DFT results

We ran DFT (PBEsol) on B2TaNbO8 (Pmma, #51) (2/2 SL) and found that its mean separation ⟨d⟩ between niobium and its 8 closest neighbors is 2.069 angstrom.
We ran PBE+D4 on a sheet of BiSbSe3 (two layers, turned 180°, Se over Se) (remark: doubtful) and found that its VBM depth below vacuum is 5.43 eV.
We ran SevenNet-0 (machine-learned potential) on NiTa2 (Fm-3m) and found that its heat of formation is 0.20 eV per atom.
We ran HSE06 hybrid DFT on an isolated sheet of MoSeTe (remark: doubtful) and found that its VBM depth below vacuum is 5.12 eV.
We ran revPBE on MgZnSi2O6 (P2/m) (2 + 2 superlattice) (remark: doubtful: it relaxed to a cell whose proportions differ from the given one's by over 8%) and found that its heat of formation is -2.13 eV per atom.
We ran r2SCAN+D3(BJ)-ATM on Nb and found that its theoretical band gap Eg is 0.00 eV. Experiment gives Nb (Im-3m) a band gap of 0 eV (a metal, no gap).
When PdPtBiSn (P3m1, #156) (1/1 SL) is calculated with r2SCAN meta-GGA, the D(E) averaged from about 0.4 eV below to about 0.4 eV above EF is 0.418 states/eV per atom.
When K4Cl2IBr (P2/m, #10) (1/1 SL) is calculated with DFT (PBE) (remark: doubtful), the hole eff. mass (directional harmonic avg.) is 1.545 m_e.
When a sheet of PtSe2 (two layers, parallel, Se over Pt) is calculated with PBE+D3(BJ), the bilayer binding energy is 0.445 J/m².
We ran PET-OMAD-S (machine-learned potential) on Ag2CuAl (P4/mmm) and found that its heat of formation is -0.07 eV per atom.
We ran r2SCAN+rVV10 on an isolated sheet of CrPCl (parallel bilayer, P-on-Cl stacking) and found that its maximum atom-resolved spin moment is 2.719 μB.
When CaMg2Bi2 (P-3m1, #164) is calculated with DFT (PBE), the average volume per atom is 30.7 Å^3/atom. Experiment gives CaMg2Bi2 (P-3m1) a volume of 29.76 Å³/atom (diffraction).
When an isolated sheet of InGaS2 (bilayer, 180° twist, S on top of Ga) is calculated with DFT-LDA, the theoretical Eg^dir is 1.335 eV.
We ran PET-MAD-S 1.6 (machine-learned potential) on Y3SiGeF (P-4m2, #115) (2/2 SL) and found that its B0 is 69 GPa.
We ran DFT-LDA on AuCuSn (I4/mmm) (remark: doubtful: it includes the strain energy of another functional's geometry) and found that its heat of formation is -0.12 eV per atom.
We ran DFT (PBE) on Zr2CN (P-6m2, #187) and found that its D(E) averaged from about 0.4 eV below to about 0.4 eV above EF is 0.263 states/eV per atom.